First-principles data

orthorhombic KNbO₃ by PET-MAD-S 1.6 (machine-learned potential) => cell volume per atom 13.1 Å^3/atom [measured: volume 12.94 Å³/atom (diffraction)]
MgCd₃Se₂Te₂ (Pm), neutral selenium vacancy defect (next to 4 Cd), 32-atom simulation cell by PBE0 => calculated largest energy gap near the Fermi level 2.756 eV, calculated E_gap (HOMO-LUMO) 2.756 eV
wurtzite AlN(10-10) slab, 10.8 Å slab by HSE06@PBE => conduction band minimum below the vacuum level 2.58 eV [measured: AlN (P63mc): electron affinity 1.9 eV]
AlB2-type TiB2 (P6/mmm) by GGA-PBEsol => length of lattice vector a 3.017 angstrom, length of lattice vector c 3.185 angstrom, crystallographic density D_x 4.595 g/cm3, mean NN distance 1.948 angstrom, minimum distance between any two atoms 1.742 angstrom [measured: a = 3.03, c = 3.23 Å, density 4520 kg/m³, or 4.52 g/cm³ (hexagonal)]
WMo₃N₄ (P-3m1) by GGA-PBE => near-Fermi-level density of states (DOS, window half-width ≈ 0.4 eV) 0.414 states/eV per atom
Ge₂WCrTe₆ (R3), sheet, 1 monolayer by PBE+D3(BJ) => E_vac − E_F 4.52 eV
Li₂AgCd(100) slab (F-43m), 11.4 Å slab by rev-vdW-DF2 (remark: doubtful) => near-Fermi-level density of states (DOS, window half-width ≈ 0.2 eV) 0.387 states/eV per atom
RbLiO(11-20) slab (P6₃/mmc), 3.4 Å slab by HSE06@PBE => calculated bandgap 2.00 eV
CuZn2GaS4 (I-42m) by GGA-PBE => cell volume per atom 19.8 Å^3/atom [measured: volume 19.03 Å³/atom (299 K, diffraction)]
GaAl₃O₆ (R3), neutral antisite gallium on the aluminum sublattice (site 2 of 3), 40-atom simulation cell by HSE06@PBE => calculated largest energy gap near the Fermi level 6.489 eV, calculated E_gap (HOMO-LUMO) 6.489 eV [measured: GaAl3O6 (alloy, R-3c): band gap 7.88 eV (film, XPS energy-loss onset)]
WZ GaAs(11-20) slab, 12.0 Å slab by GGA-PBEsol => conduction band minimum below the vacuum level 3.95 eV [measured: GaAs (F-43m): electron affinity 4.07 eV (300 K)]
Ga₄TeSeS₂ (P3m1), antimony-for-selenium substitution, substitution level 1/4 by PET-OMat-S (machine-learned potential) (remark: doubtful: it includes the strain energy of another functional's geometry) => substitution energy E_sub 1.86 eV
MoWS4 (C2/m), sheet, 2 layers by DFT-LDA => calculated bandgap 1.19 eV [measured: MoWS4 (alloy, P63/mmc): band gap 2.2 eV (1 layer, 300 K, scanning tunnelling spectroscopy)]
Fe2P (P-62m) by GGA-PBEsol (remark: doubtful) => near-Fermi-level density of states (DOS, window half-width ≈ 0.4 eV) 1.011 states/eV per atom, spin polarisation near the Fermi level -37.39 %
CsTlPb₂F₆ (R3), neutral lead vacancy defect (site 1 of 2), 30-atom supercell, elemental reference states by PET-MAD-S 1.6 (machine-learned potential) => defect formation enthalpy ΔH_f 4.58 eV
La2PdCuSb4 (P-4m2), neutral Sb-on-Cu antisite, 32-atom cell by GGA-PBEsol => near-Fermi-level density of states (DOS, window half-width ≈ 0.4 eV) 0.408 states/eV per atom
GeSi₅N₈ (Pm), neutral nitrogen vacancy defect (site 4 of 8), 28-atom simulation cell by GGA-PBEsol => average outward relaxation of the first-neighbor shell around the defect -0.082 angstrom, greatest distance moved by any host atom 0.143 angstrom
Zr₂Ti₂CrN₅(010) slab (Immm), 8.7 Å slab by SevenNet-0 (machine-learned potential) => surface energy 1.14 J/m²
cubic Laves phase ZrFe₂, platinum-for-iron substitution, substitution level 1/16 by GGA-PBEsol => length of lattice vector a 6.955 angstrom, mean dopant–neighbour distance over the 6 closest atoms 2.544 angstrom, relative change in volume per atom 1.494 %
CoCu₂, (001) film, approximately 11 Å thick, with Ru on the outermost Cu sites by BLYP => near-Fermi-level density of states (DOS, window half-width ≈ 0.2 eV) 1.039 states/eV per atom, maximum atom-resolved spin moment 0.052 Bohr magnetons
TaPtSi₂(100) slab (Pmn2₁), 7.0 Å slab by GGA-PBEsol => conduction band minimum below the vacuum level 4.61 eV
Hf₃Ti₂Ga₃ (P6₃/mcm), neutral antisite gallium on the hafnium sublattice, 32-atom simulation cell by GGA-PBEsol => average outward relaxation of the first-neighbor shell around the defect 0.009 angstrom, greatest distance moved by any host atom 0.122 angstrom
Zn₇S₄Se₂Te (R3m), neutral sulfur vacancy defect (site 3 of 4), 42-atom simulation cell by HSE06@PBE => calculated largest energy gap near the Fermi level 0.860 eV, calculated E_gap (HOMO-LUMO) 0.860 eV
AlGa₃Sb₄ (P-43m) by GGA-PBE => crystallographic density D_x 4.996 g/cm3, mean NN distance 2.692 angstrom, length of lattice vector a 6.218 angstrom, average distance between Al and its 4 nearest neighbours 2.694 angstrom, average distance between Ga and its 4 nearest neighbours 2.692 angstrom